Benchmark for KMgH3 (Pm-3m)

Volume: calculated: HSE06+D3 11.96 Å³/atom; PBE+D3 12.97 Å³/atom; vdW-DF-cx 13.16 Å³/atom; SCAN 12.56 Å³/atom; r²SCAN+rVV10 12.57 Å³/atom; PET-OMAD-S (machine-learned potential) 12.58 Å³/atom; PBE+D3(BJ) 12.35 Å³/atom; PBE 13.03 Å³/atom; rev-vdW-DF2 12.73 Å³/atom; PET-MAD-S 1.6 (machine-learned potential) 12.63 Å³/atom; PBEsol 12.51 Å³/atom; r2SCAN 12.72 Å³/atom; SevenNet-l3i5 (machine-learned potential) 13.03 Å³/atom; HSE06 12.8 Å³/atom | experiment: 13.04 Å³/atom (diffraction)
Lattice constant a: calculated: r2SCAN 3.985 Å; PBEsol 3.969 Å | experiment: 4.025 Å (cubic perovskite, 298 K, XRD); 4.01 Å (20 K, low-temperature X-ray powder diffraction)